* Al2ZnO4 (space group Fd-3m), in the ZnGa2O4 lattice: WC calculated smallest direct gap 3.335 eV
* In2AlSb3 (space group C2221): PBE0 (remark: doubtful: it includes the strain energy of another functional's geometry) energy relative to the ordered I-4m2 structure -5.777 meV per atom
* Pt6MoNb (space group P-6m2), uniaxially strained by -2% along [0001]: DFT (PBEsol) volume per atom 15.1 Å³ per atom
* ordered Sn0.625Si0.375 (space group P-43m): PET-OMAD-S (machine-learned potential) bulk modulus B_0 51 GPa
* ordered Sn0.5Ge0.5 (space group R3m), +3% (0001) biaxial strain: GFN1-xTB (tight binding) volume per atom 29.8 Å³ per atom
* AlCe3 (space group Pm-3m): DFT-LDA formation energy -0.09 eV/atom; vs experiment: AlCe3 (P63/mmc): formation enthalpy = -22 kcal/mol (298 K)
* Mg2SrN2 (space group P-3m1), -3.6% (0001) biaxial strain: DFT (PBE) unit cell dimension a 3.508 Å, c-axis lattice parameter 6.532 Å, density 3.917 g/cm^3, mean nearest-neighbour distance 2.229 Å, shortest N–neighbor distance in the first coordination shell 2.106 Å, longest N–X distance (X = first-shell neighbor) 2.320 Å; vs experiment: unstrained Mg2SrN2 (P-3m1): a = 3.622, c = 6.359 Å
* NbW3C4 (space group P4/mmm): LAK density of states within about 0.2 eV of the Fermi energy 0.467 states/eV per atom